Calculated properties

Formula  Space group  Case  experimental value  Method  Volume per atom [Å^3/atom]
LuNiFeO4  R3m, No. 160  +3.6% equibiaxial strain in (0001)  -  DFT-PBE  12
AgCuAl2  P-6m2, No. 187  +1% equibiaxial strain in (10-10)  -  EAM (force field)  16
CdHg5Se6  Pm, No. 6  -  -  PET-OMat-S (machine-learned potential)  31
ordered Sc1.5Al1.5YN4  Cm, No. 8  -1.6% equibiaxial strain in (010)  -  DFT-PBE  11
CdSnP2  R3m, No. 160  -0.75% uniaxial deformation along [0001]  -  DFT-PBE  27
Cs2Y2S3O  Pm  -  -  DFT (r2SCAN)  27
PbZrO3  Amm2, No. 38  -  volume = 14.36 Å³/atom (diffraction)  MACE-MPA-0 (machine-learned potential)  15
ScBiFe2O6  R3, No. 146  +4.5% equibiaxial strain in (0001)  -  PET-OMat-S (machine-learned potential)  13
BaCaTi2O6  Imm2  -  -  MACE-MPA-0 (machine-learned potential)  13
Li2HfF6  P-31m, No. 162  -  volume = 11.06 Å³/atom (293 K, diffraction)  PET-OMat-S (machine-learned potential)  11
AgPO2H2  C2/m, No. 12  -  -  PBE+D3(BJ)  13
zinc-blende InAs  F-43m  -  volume = 27.79 Å³/atom (diffraction)  r²SCAN+D3(BJ)  28